DFT results

Within SevenNet-l3i5 (machine-learned potential), Co$_{3}$FeMnNi$_{3}$ (P4mm) is found to have an isotropic shear modulus μ (Hill approximation) of 80.14 GPa, an isotropic Young's modulus in the Voigt–Reuss–Hill (VRH) scheme of 199.6 GPa, an elastic tensor component C$_{11}$ of 182.9 GPa, an elastic tensor component C$_{12}$ of 110.8 GPa, an elastic tensor component C$_{13}$ of 102.5 GPa and an elastic tensor component C$_{33}$ of 179.6 GPa. Within SevenNet-l3i5 (machine-learned potential), Co$_{2}$FeNi (P4/mmm) is found to have an isotropic shear modulus μ (Hill approximation) of 121.0 GPa, an isotropic Young's modulus in the Voigt–Reuss–Hill (VRH) scheme of 333.8 GPa, an elastic tensor component C$_{11}$ of 667.9 GPa, an elastic tensor component C$_{12}$ of 278.1 GPa, an elastic tensor component C$_{13}$ of 405.6 GPa and an elastic tensor component C$_{33}$ of 665.5 GPa. N$_{8}$PbSi$_{5}$ (Pm) was studied in PET-MAD-S 1.6 (machine-learned potential), where its isotropic shear modulus μ (Hill approximation) equals 86.82 GPa, its isotropic Young's modulus in the Voigt–Reuss–Hill (VRH) scheme equals 222.6 GPa, its ν$_{H}$ equals 0.282, its longitudinal sound velocity v$_{l}$ (polycrystalline) equals 7.737 km s⁻¹, its transverse wave speed c$_{T}$ in a polycrystalline solid equals 4.263 km s⁻¹ and its Θ$_{D}$ (elastic) equals 628.2 K. Within PBE+D3(BJ), BiOS$_{2}$Y (P4/nmm) is found to have an isotropic shear modulus μ (Hill approximation) of 32.07 GPa, an isotropic Young's modulus in the Voigt–Reuss–Hill (VRH) scheme of 83.71 GPa, an elastic tensor component C$_{11}$ of 154.2 GPa, an elastic tensor component C$_{12}$ of 63.85 GPa, an elastic tensor component C$_{13}$ of 36.10 GPa and an elastic tensor component C$_{33}$ of 93.86 GPa. Co$_{9}$Ta$_{2}$W (R3m) was studied in PET-OMat-S (machine-learned potential), where its isotropic shear modulus μ (Hill approximation) equals 121.4 GPa, its isotropic Young's modulus in the Voigt–Reuss–Hill (VRH) scheme equals 310.0 GPa, its elastic tensor component C$_{11}$ equals 410.6 GPa, its elastic tensor component C$_{12}$ equals 163.7 GPa, its elastic tensor component C$_{13}$ equals 126.8 GPa and its elastic tensor component C$_{33}$ equals 431.4 GPa. Within PET-MAD-S 1.6 (machine-learned potential), cubic CNb is found to have an isotropic shear modulus μ (Hill approximation) of 104.5 GPa, an isotropic Young's modulus in the Voigt–Reuss–Hill (VRH) scheme of 269.5 GPa, an elastic tensor component C$_{11}$ of 495.4 GPa, an elastic tensor component C$_{12}$ of 71.99 GPa and an elastic tensor component C$_{44}$ of 62.39 GPa. Experimentally, CNb (Fm-3m) has a shear modulus of 188 GPa (B1, 300 K), a Young's modulus of 580 GPa, a C11 of 620 GPa (rock salt, single crystal), a C12 of 200 GPa (rock salt, single crystal) and a C44 of 150 GPa (rock salt, single crystal). GaP (Pa-3) was studied in PET-OMat-S (machine-learned potential), where its isotropic shear modulus μ (Hill approximation) equals 57.51 GPa, its isotropic Young's modulus in the Voigt–Reuss–Hill (VRH) scheme equals 135.8 GPa, its elastic tensor component C$_{11}$ equals 142.4 GPa, its elastic tensor component C$_{12}$ equals 35.08 GPa and its elastic tensor component C$_{44}$ equals 60.24 GPa. Measurements on GaP (F-43m) find a shear modulus of 56.5 GPa and a Young's modulus of 142 GPa. Hg$_{2}$Se$_{3}$Zn (C2) was studied in PET-OMat-S (machine-learned potential), where its isotropic shear modulus μ (Hill approximation) equals 8.50 GPa, its isotropic Young's modulus in the Voigt–Reuss–Hill (VRH) scheme equals 21.20 GPa, its ν$_{H}$ equals 0.246, its longitudinal sound velocity v$_{l}$ (polycrystalline) equals 1.880 km s⁻¹, its transverse wave speed c$_{T}$ in a polycrystalline solid equals 1.091 km s⁻¹ and its Θ$_{D}$ (elastic) equals 119.8 K. Within MACE-MPA-0 (machine-learned potential), CHf$_{2}$N$_{2}$Zr (I4mm) is found to have an isotropic shear modulus μ (Hill approximation) of 168.6 GPa, an isotropic Young's modulus in the Voigt–Reuss–Hill (VRH) scheme of 420.2 GPa, an elastic tensor component C$_{11}$ of 503.9 GPa, an elastic tensor component C$_{12}$ of 191.2 GPa, an elastic tensor component C$_{13}$ of 144.0 GPa and an elastic tensor component C$_{33}$ of 518.2 GPa. N$_{5}$Nb$_{4}$Ta (Amm2) was studied in PET-OMat-S (machine-learned potential), where its isotropic shear modulus μ (Hill approximation) equals 213.8 GPa, its isotropic Young's modulus in the Voigt–Reuss–Hill (VRH) scheme equals 524.9 GPa, its ν$_{H}$ equals 0.228, its longitudinal sound velocity v$_{l}$ (polycrystalline) equals 8.062 km s⁻¹, its transverse wave speed c$_{T}$ in a polycrystalline solid equals 4.787 km s⁻¹ and its Θ$_{D}$ (elastic) equals 707.8 K. TaPO (P21/c) was studied in MACE-MPA-0 (machine-learned potential), where its isotropic shear modulus μ (Hill approximation) equals 37.56 GPa, its isotropic Young's modulus in the Voigt–Reuss–Hill (VRH) scheme equals 101.6 GPa, its ν$_{H}$ equals 0.352, its longitudinal sound velocity v$_{l}$ (polycrystalline) equals 4.338 km s⁻¹, its transverse wave speed c$_{T}$ in a polycrystalline solid equals 2.071 km s⁻¹ and its Θ$_{D}$ (elastic) equals 285.0 K. Within PET-OMat-S (machine-learned potential), Hg$_{2}$Ti$_{3}$Zr$_{3}$ (R32) is found to have an isotropic shear modulus μ (Hill approximation) of 61.78 GPa, an isotropic Young's modulus in the Voigt–Reuss–Hill (VRH) scheme of 155.9 GPa, an elastic tensor component C$_{11}$ of 187.8 GPa, an elastic tensor component C$_{12}$ of 66.15 GPa, an elastic tensor component C$_{13}$ of 74.74 GPa and an elastic tensor component C$_{33}$ of 173.2 GPa. Within SevenNet-0 (machine-learned potential), In$_{2}$PTe (R-3m) is found to have an isotropic shear modulus μ (Hill approximation) of 22.71 GPa, an isotropic Young's modulus in the Voigt–Reuss–Hill (VRH) scheme of 58.44 GPa, an elastic tensor component C$_{11}$ of 76.52 GPa, an elastic tensor component C$_{12}$ of 28.09 GPa, an elastic tensor component C$_{13}$ of 32.26 GPa and an elastic tensor component C$_{33}$ of 72.40 GPa. ClCsIK (R3m) was studied in DFT-PBE, where its isotropic shear modulus μ (Hill approximation) equals 5.57 GPa, its isotropic Young's modulus in the Voigt–Reuss–Hill (VRH) scheme equals 14.31 GPa, its elastic tensor component C$_{11}$ equals 17.04 GPa, its elastic tensor component C$_{12}$ equals 7.08 GPa and its elastic tensor component C$_{13}$ equals 8.53 GPa. Sc3TiN4 (Pm-3m) was studied in DFT (r2SCAN), where its isotropic shear modulus μ (Hill approximation) equals 184.8 GPa, its isotropic Young's modulus in the Voigt–Reuss–Hill (VRH) scheme equals 438.0 GPa, its elastic tensor component C$_{11}$ equals 473.0 GPa, its elastic tensor component C$_{12}$ equals 111.4 GPa and its elastic tensor component C$_{44}$ equals 187.5 GPa. Within MACE-MPA-0 (machine-learned potential), CuMg$_{5}$O$_{6}$ (Cmmm) is found to have an isotropic shear modulus μ (Hill approximation) of 96.81 GPa, an isotropic Young's modulus in the Voigt–Reuss–Hill (VRH) scheme of 240.9 GPa, a ν$_{H}$ of 0.244, a longitudinal sound velocity v$_{l}$ (polycrystalline) of 8.422 km s⁻¹, a transverse wave speed c$_{T}$ in a polycrystalline solid of 4.899 km s⁻¹ and a Θ$_{D}$ (elastic) of 760.3 K. Within MACE-MPA-0 (machine-learned potential), zinc blende GeSi (F-43m) is found to have an isotropic shear modulus μ (Hill approximation) of 42.90 GPa, an isotropic Young's modulus in the Voigt–Reuss–Hill (VRH) scheme of 108.2 GPa and an energy relative to the Cm phase of 16.79 meV per atom. Within PET-OMAD-S (machine-learned potential), beta-Si3N4 (P63/m) (started as P63/m) is found to have an isotropic shear modulus μ (Hill approximation) of 107.6 GPa, an isotropic Young's modulus in the Voigt–Reuss–Hill (VRH) scheme of 280.2 GPa, an elastic tensor component C$_{11}$ of 394.9 GPa, an elastic tensor component C$_{12}$ of 186.8 GPa, an elastic tensor component C$_{13}$ of 116.7 GPa and an elastic tensor component C$_{33}$ of 496.5 GPa. In experiments on Si3N4 (P63/m), the shear modulus is 123 GPa (β), the Young's modulus is 310 GPa (ceramic, hot-pressed, >95% Si3N4), the C11 is 433 GPa (single crystal, Brillouin scattering), the C12 is 195 GPa (single crystal, Brillouin scattering), the C13 is 127 GPa (β, single crystal) and the C33 is 574 GPa (β, single crystal). LaRbSi$_{4}$ (Pmmm) was studied in PET-OMat-S (machine-learned potential), where its isotropic shear modulus μ (Hill approximation) equals 21.15 GPa and its isotropic Young's modulus in the Voigt–Reuss–Hill (VRH) scheme equals 52.07 GPa. AgCl$_{6}$Rb$_{2}$Sc (P4/mmm) was studied in PET-OMat-S (machine-learned potential), where its isotropic shear modulus μ (Hill approximation) equals 8.07 GPa, its isotropic Young's modulus in the Voigt–Reuss–Hill (VRH) scheme equals 21.47 GPa, its elastic tensor component C$_{11}$ equals 24.60 GPa, its elastic tensor component C$_{12}$ equals 15.11 GPa, its elastic tensor component C$_{13}$ equals 16.27 GPa and its elastic tensor component C$_{33}$ equals 58.55 GPa. fcc Ir (Fm-3m) was studied in CHGNet 0.3.0 (machine-learned potential), where its isotropic shear modulus μ (Hill approximation) equals 76.31 GPa, its isotropic Young's modulus in the Voigt–Reuss–Hill (VRH) scheme equals 213.4 GPa, its elastic tensor component C$_{11}$ equals 432.3 GPa, its elastic tensor component C$_{12}$ equals 309.6 GPa, its elastic tensor component C$_{44}$ equals 88.30 GPa and its ν$_{H}$ equals 0.399. In the lab, Ir (Fm-3m) shows a shear modulus of 209.7 GPa, a Young's modulus of 530 GPa (fcc, 298 K, annealed), a C11 of 580 GPa (single crystal, 300 K), a C12 of 242 GPa (fcc, 298 K), a C44 of 262 GPa (fcc) and a Poisson's ratio of 0.26 (fcc, 298 K, annealed). Within SevenNet-0 (machine-learned potential), BaSrRuO4 (I4mm) is found to have an isotropic shear modulus μ (Hill approximation) of 37.85 GPa, an isotropic Young's modulus in the Voigt–Reuss–Hill (VRH) scheme of 100.7 GPa, an elastic tensor component C$_{11}$ of 132.7 GPa, an elastic tensor component C$_{12}$ of 72.42 GPa, an elastic tensor component C$_{13}$ of 79.29 GPa and an elastic tensor component C$_{33}$ of 176.0 GPa. CuNiSn (I4/mmm) was studied in PET-OMat-S (machine-learned potential), where its isotropic shear modulus μ (Hill approximation) equals 48.03 GPa, its isotropic Young's modulus in the Voigt–Reuss–Hill (VRH) scheme equals 127.0 GPa, its elastic tensor component C$_{11}$ equals 158.1 GPa, its elastic tensor component C$_{12}$ equals 100.6 GPa, its elastic tensor component C$_{13}$ equals 96.03 GPa and its elastic tensor component C$_{33}$ equals 173.0 GPa. AlN$_{3}$Nb$_{2}$ (C2/m) was studied in PET-MAD-S 1.6 (machine-learned potential), where its isotropic shear modulus μ (Hill approximation) equals 145.1 GPa, its isotropic Young's modulus in the Voigt–Reuss–Hill (VRH) scheme equals 368.9 GPa, its ν$_{H}$ equals 0.271, its longitudinal sound velocity v$_{l}$ (polycrystalline) equals 8.082 km s⁻¹, its transverse wave speed c$_{T}$ in a polycrystalline solid equals 4.527 km s⁻¹ and its Θ$_{D}$ (elastic) equals 697.2 K. Within MACE-MPA-0 (machine-learned potential), LaO$_{3}$Sc (C2/m) is found to have an isotropic shear modulus μ (Hill approximation) of 47.30 GPa, an isotropic Young's modulus in the Voigt–Reuss–Hill (VRH) scheme of 124.2 GPa, a ν$_{H}$ of 0.314, a longitudinal sound velocity v$_{l}$ (polycrystalline) of 5.688 km s⁻¹, a transverse wave speed c$_{T}$ in a polycrystalline solid of 2.965 km s⁻¹ and a Θ$_{D}$ (elastic) of 406.8 K. Within CHGNet 0.3.0 (machine-learned potential), PW (P-6m2) is found to have an isotropic shear modulus μ (Hill approximation) of 33.38 GPa, an isotropic Young's modulus in the Voigt–Reuss–Hill (VRH) scheme of 94.75 GPa, an elastic tensor component C$_{11}$ of 211.8 GPa, an elastic tensor component C$_{12}$ of 153.9 GPa, an elastic tensor component C$_{13}$ of 206.3 GPa and an elastic tensor component C$_{33}$ of 358.7 GPa. VTaNb2N4 (R-3m) was studied in MACE-MPA-0 (machine-learned potential), where its isotropic shear modulus μ (Hill approximation) equals 66.88 GPa, its isotropic Young's modulus in the Voigt–Reuss–Hill (VRH) scheme equals 185.8 GPa, its elastic tensor component C$_{11}$ equals 378.1 GPa, its elastic tensor component C$_{12}$ equals 197.1 GPa, its elastic tensor component C$_{13}$ equals 251.5 GPa and its elastic tensor component C$_{33}$ equals 361.1 GPa. Within PET-MAD-S 1.6 (machine-learned potential), Li$_{2}$S$_{3}$ (Cmc2$_{1}$) is found to have an isotropic shear modulus μ (Hill approximation) of 15.38 GPa, an isotropic Young's modulus in the Voigt–Reuss–Hill (VRH) scheme of 38.60 GPa, a ν$_{H}$ of 0.255, a longitudinal sound velocity v$_{l}$ (polycrystalline) of 4.923 km s⁻¹, a transverse wave speed c$_{T}$ in a polycrystalline solid of 2.823 km s⁻¹ and a Θ$_{D}$ (elastic) of 350.3 K. Within MACE-MPA-0 (machine-learned potential), WIn2B2 (Imm2) is found to have an isotropic shear modulus μ (Hill approximation) of 35.15 GPa and an isotropic Young's modulus in the Voigt–Reuss–Hill (VRH) scheme of 95.08 GPa. MgSe$_{4}$SnZn (Aem2) was studied in PET-OMAD-S+D3(BJ) (machine-learned potential), where its isotropic shear modulus μ (Hill approximation) equals 15.94 GPa, its isotropic Young's modulus in the Voigt–Reuss–Hill (VRH) scheme equals 41.34 GPa, its Γ-point frequency of the computational cell's topmost phonon branch equals 311.4 1/cm, its energy per atom referenced to the I-4 atomic arrangement equals -0.888 meV per atom, its ν$_{H}$ equals 0.297 and its longitudinal sound velocity v$_{l}$ (polycrystalline) equals 3.315 km s⁻¹. SnSi7 (P-43m) (on the lattice of GeSi7) was studied in DFT-PBE, where its isotropic shear modulus μ (Hill approximation) equals 53.73 GPa, its isotropic Young's modulus in the Voigt–Reuss–Hill (VRH) scheme equals 137.0 GPa, its elastic tensor component C$_{11}$ equals 155.2 GPa, its elastic tensor component C$_{12}$ equals 74.78 GPa and its elastic tensor component C$_{44}$ equals 65.22 GPa. Within PET-OMat-S (machine-learned potential), Cr$_{2}$KO$_{6}$Y (P4/mmm) is found to have an isotropic shear modulus μ (Hill approximation) of 60.84 GPa, an isotropic Young's modulus in the Voigt–Reuss–Hill (VRH) scheme of 161.6 GPa, an elastic tensor component C$_{11}$ of 182.6 GPa, an elastic tensor component C$_{12}$ of 152.3 GPa, an elastic tensor component C$_{13}$ of 108.6 GPa and an elastic tensor component C$_{33}$ of 320.3 GPa.